When Mg2TiSiO6 (R3) is calculated with DFT-PBEsol, the polycrystalline shear wave velocity is 5.139 km s⁻¹ and the Debye temperature from elastic constants is 804.1 K. When tetragonal Al2SbAs (P-4m2) is calculated with PET-OMAD-S (machine-learned potential), the polycrystalline shear wave velocity is 2.844 km s⁻¹ and the Debye temperature from elastic constants is 318.2 K. We ran PET-OMAD-S (machine-learned potential) on trigonal Co2IrAl3 (P-3m1) and found that its polycrystalline shear wave velocity is 3.353 km s⁻¹ and its Debye temperature from elastic constants is 485.1 K. When tetragonal Ge2SiC (P-4m2) (ε_[001] = -1%, uniaxial) is calculated with DFT-PBEsol, the polycrystalline shear wave velocity is 3.974 km s⁻¹ and the Debye temperature from elastic constants is 517.9 K. We ran DFT-PBEsol on Hg4SeS3 (P-43m) and found that its polycrystalline shear wave velocity is 1.393 km s⁻¹ and its Debye temperature from elastic constants is 157.3 K. When Be2TeS (P-4m2) is calculated with DFT-PBEsol, the polycrystalline shear wave velocity is 3.499 km s⁻¹ and the Debye temperature from elastic constants is 440.6 K. When cubic Pt6ZnSn (Fm-3m) is calculated with PET-OMAD-S (machine-learned potential), the polycrystalline shear wave velocity is 1.956 km s⁻¹ and the Debye temperature from elastic constants is 264.3 K. When cubic Ta3NbRu4Sb4 (P-43m) is calculated with PET-OMAD-S (machine-learned potential), the polycrystalline shear wave velocity is 2.314 km s⁻¹ and the Debye temperature from elastic constants is 289.8 K. We ran DFT-PBEsol on α-cristobalite SiO2 (P41212) and found that its polycrystalline shear wave velocity is 4.225 km s⁻¹ and its Debye temperature from elastic constants is 545.5 K. Measurements on SiO2 (P41212) find a Debye temperature of 475 K (α-cristobalite, calorimetric, low-temperature limit, approximate). Measurements on SiO2 (amorphous) find a transverse speed of sound of 3.75 km/s (approximate). We ran PET-OMAD-S (machine-learned potential) on tetragonal In2AsN (P-4m2) and found that its polycrystalline shear wave velocity is 2.303 km s⁻¹ and its Debye temperature from elastic constants is 277.4 K. We ran PET-OMAD-S (machine-learned potential) on trigonal La3ZnAg2 (P-3m1) and found that its polycrystalline shear wave velocity is 0.982 km s⁻¹ and its Debye temperature from elastic constants is 112.0 K. We ran PET-OMAD-S (machine-learned potential) on Cs3KBr4 (Pm-3m) and found that its polycrystalline shear wave velocity is 1.293 km s⁻¹ and its Debye temperature from elastic constants is 121.5 K. We ran PET-OMAD-S (machine-learned potential) on Sc2SeS (P4/mmm) and found that its polycrystalline shear wave velocity is 3.277 km s⁻¹ and its Debye temperature from elastic constants is 412.2 K. We ran DFT-PBEsol on zinc-blende ZnTe ((001) plane strained biaxially by -0.8%) and found that its polycrystalline shear wave velocity is 2.045 km s⁻¹ and its Debye temperature from elastic constants is 224.8 K. As measured, unstrained ZnTe (cubic, F-43m) has a Debye temperature of 225 K (single crystal). We ran DFT-PBEsol on Cd3HgS4 (Cm) and found that its polycrystalline shear wave velocity is 1.740 km s⁻¹ and its Debye temperature from elastic constants is 199.8 K. We ran DFT-PBEsol on tetragonal MgZnTe2 (P-4m2) and found that its polycrystalline shear wave velocity is 1.852 km s⁻¹ and its Debye temperature from elastic constants is 197.9 K. When LuLi (Pm-3m) (on the lattice of LuAu) is calculated with DFT-PBEsol (remark: doubtful), the polycrystalline shear wave velocity is 1.871 km s⁻¹ and the Debye temperature from elastic constants is 224.5 K. When tetragonal Mg3ZnO4 (I4/mmm) ((001) plane strained biaxially by +3.6%) is calculated with DFT-PBEsol, the polycrystalline shear wave velocity is 4.676 km s⁻¹ and the Debye temperature from elastic constants is 717.5 K. When tetragonal Zn2SSe (P-4m2) ((001) plane strained biaxially by +1.5%) is calculated with DFT-PBEsol, the polycrystalline shear wave velocity is 2.550 km s⁻¹ and the Debye temperature from elastic constants is 307.9 K. When tetragonal GaAlN2 (P-4m2) is calculated with DFT-PBEsol, the polycrystalline shear wave velocity is 4.863 km s⁻¹ and the Debye temperature from elastic constants is 725.4 K. When cubic Li3AgCl4 (Pm-3m) is calculated with DFT-PBEsol, the polycrystalline shear wave velocity is 2.327 km s⁻¹ and the Debye temperature from elastic constants is 296.0 K. We ran DFT-PBEsol on cubic Sr6SnPbO2 (Fm-3m) and found that its polycrystalline shear wave velocity is 2.646 km s⁻¹ and its Debye temperature from elastic constants is 290.4 K. When tetragonal AlBP2 (P-4m2) is calculated with DFT-PBEsol, the polycrystalline shear wave velocity is 5.327 km s⁻¹ and the Debye temperature from elastic constants is 702.1 K. We ran PET-OMAD-S (machine-learned potential) on MgZnSe2 (P-4m2) and found that its polycrystalline shear wave velocity is 2.124 km s⁻¹ and its Debye temperature from elastic constants is 245.4 K. When cubic NaLi3Te2 (Pn-3m) is calculated with PET-OMAD-S (machine-learned potential), the polycrystalline shear wave velocity is 1.740 km s⁻¹ and the Debye temperature from elastic constants is 198.3 K. When tetragonal Ba2TeSe (P4/mmm) is calculated with PET-OMAD-S (machine-learned potential), the polycrystalline shear wave velocity is 1.873 km s⁻¹ and the Debye temperature from elastic constants is 183.4 K. When trigonal BAlN2 (P3m1) is calculated with DFT-PBEsol, the polycrystalline shear wave velocity is 6.571 km s⁻¹ and the Debye temperature from elastic constants is 1078 K. When cubic HfTi3Ni4Sn4 (P-43m) is calculated with PET-OMAD-S (machine-learned potential), the polycrystalline shear wave velocity is 2.907 km s⁻¹ and the Debye temperature from elastic constants is 372.8 K. We ran DFT-PBEsol on B2AsSb (R3m) and found that its polycrystalline shear wave velocity is 4.192 km s⁻¹ and its Debye temperature from elastic constants is 548.3 K. When NaLiS (F-43m) is calculated with DFT-PBEsol, the polycrystalline shear wave velocity is 2.786 km s⁻¹ and the Debye temperature from elastic constants is 345.9 K. We ran DFT-PBEsol on rhombohedral germanium telluride ((11-20) plane strained biaxially by +3%) and found that its polycrystalline shear wave velocity is 2.027 km s⁻¹ and its Debye temperature from elastic constants is 220.9 K. Experimentally, unstrained GeTe (R3m) has a Debye temperature of 166 K (calorimetric, from liquid-helium-range heat capacity). Experimentally, unstrained GeTe (rhombohedral, R3m) has a transverse speed of sound of 1.959 km/s (ceramic, 300 K, ultrasonic flaw detector). When CuAu-ordered Ga2AsP (P-4m2) is calculated with DFT-PBEsol, the polycrystalline shear wave velocity is 3.173 km s⁻¹ and the Debye temperature from elastic constants is 377.9 K.